indium aluminum nitride (In₂AlN₃) in Cm; HSE06@PBE; theoretical smallest direct gap 1.562 eV
rubidium hafnium selenide (Rb₄HfSe₄) in I-42m, +2.25% biaxial strain in the (001) plane, other dimensions held; MGGAC; theoretical smallest direct gap 3.337 eV
α-germanium selenide, +3% biaxial strain in the (001) plane; LDA; theoretical smallest direct gap 0.825 eV; vs experiment: unstrained GeSe (orthorhombic layered, Pnma): smallest direct gap = 1.21 eV (300 K, photoreflectance)
magnesium tantalum sulfide (MgTa₂S₄) in Imm2, at 4 GPa; B3PW91; theoretical smallest direct gap 1.402 eV
potassium gold titanium selenide (K₂Au₂TiSe₄) in C222, on the lattice of K2Ag2TiSe4; HSE; theoretical smallest direct gap 2.233 eV; median energy of the optical transitions 5.439 eV
I4 K1 Sb1 in C2/m, +0.75% biaxial strain in the (100) plane; DD-RSH-CAM; theoretical smallest direct gap 2.744 eV
C4 Ge1 N4 O4 in P2₁/c; B3LYP; theoretical smallest direct gap 6.954 eV
Cs4 Cu1 K1 O2 Te1 in P4/mmm; GW (G0W0@r2SCAN); theoretical smallest direct gap 1.808 eV